According to r²SCAN+rVV10, La₄SbTe₃ (Cmmm) has a states at Fermi level with spin-orbit coupling of 0.54 per eV per atom.

At the r2SCAN level, WHf₂B₆ (P6/mmm) shows a states at Fermi level with spin-orbit coupling of 0.26 per eV per atom and a cohesive energy with spin-orbit coupling of 7.03 eV/atom.

According to r2SCAN, GaIrNi₁₄ (Amm2) has a mean Bader charge (Ni) of 0.01 e, a mean Bader charge (Ir) of -0.71 e and a mean Bader charge (Ga) of 0.55 e.

At the r2SCAN level, ZnNiTi₂ (P4/mmm) shows a unscreened plasma energy of free electrons of 2.81 eV, a least unscreened plasma energy over polarisations of 1.42 eV, a lowest plasmon of 14.80 eV, a sunlight absorbed by an opaque piece of 46 %, a daylight through a 10 nm film of 26 % and a width of hyperbolic range of 0.00 eV.

At the r2SCAN level, Cr₄Se₃S₃ (R3) shows a nearest neighbours (Cr–S) of 2.41 Å and a nearest neighbours (Cr–Se) of 2.49 Å.

According to r2SCAN, Ti5CrGa2 (P-4m2) (remark: metallic, and in good metals electrons carry most of the heat) has a bulk over shear modulus of 1.75, a longitudinal sound speed of 5.99 km/s, a transverse sound speed of 3.41 km/s, a mean sound speed of 3.79 km/s, a Debye temperature of 449 K and a minimum lattice thermal conductivity of 1.1 W/(m K).

According to r2SCAN, Al₂BaGeS₆ (P1) has a quadrupole coupling size (Ge) of 7.63 MHz and a highest NQR line (Ge) of 1.25 MHz.

At the r²SCAN+rVV10 level, C₃H₂AgN₃O₂ (P2₁/c) shows an electron mass within layers of 3.0 m_e, an electron density of states mass of 3.5 m_e, an effective density of conduction states at 300 K of 1.6e+20 per cm³, a distance to the next conduction band of 0.12 eV, a hole mass of 11 m_e and a hole mass within layers of 7.2 m_e.

At the r2SCAN level, HfMgO₃ (Cmcm) shows a distance to the next valence band of 0.22 eV.

According to r²SCAN+rVV10 shifted to the HSE06 gap, Na3Bi2ScTe6 (C2/m) has a computed onset above band gap of 0.24 eV, an onset of direct absorption at 10 per μm of 2.33 eV, a direct absorption at 589 nm of 0.00 per μm and an efficiency of an ideal solar cell 0.5 μm thick by direct absorption of 14.8 %.

At the r2SCAN level, ZnMgSrGe₂ (I4̄m2) shows a shear modulus of 36.9 GPa, a Young's modulus of 90.9 GPa, a Poisson ratio of 0.23, a density of 4.94 g/cm³, a hydrostatic bulk modulus of 56.4 GPa and a universal anisotropy index of 0.11.

Experimentally, C6H14ClNO (P21) has a volume of 9.12 Å³/atom (293 K, diffraction). At the r²SCAN+rVV10 level, C₆H₁₄ClNO (P2₁) shows a volume of 8.4 Å³/atom.